[GGA-PBEsol] KSr2VO5 (I4/mcm, No. 140): mean atomic volume = 15.2 Å³/atom
[r²SCAN] Ti4GaGe (Pmma, No. 51): mean atomic volume = 15.8 Å³/atom
[r2SCAN+rVV10] HgF2 (mercury(II) fluoride) (P4_2/mnm, No. 136): mean atomic volume = 16.3 Å³/atom [expt.: HgF2 (Fm-3m): volume 14.17 Å³/atom (diffraction)]
[r2SCAN+rVV10] KLiTa2W16Se6S30 (P-3m1): mean atomic volume = 20.5 Å³/atom
[r²SCAN] Ti9N7 (P-1, No. 2): mean atomic volume = 10.6 Å³/atom
[r²SCAN] Fe5AlB4 (Pmmm, No. 47): mean atomic volume = 9.0 Å³/atom
[r2SCAN+rVV10] RhPt2 (Cmcm): mean atomic volume = 14.7 Å³/atom
[r²SCAN] Cd2AlTaO6 (P21/c): mean atomic volume = 10.9 Å³/atom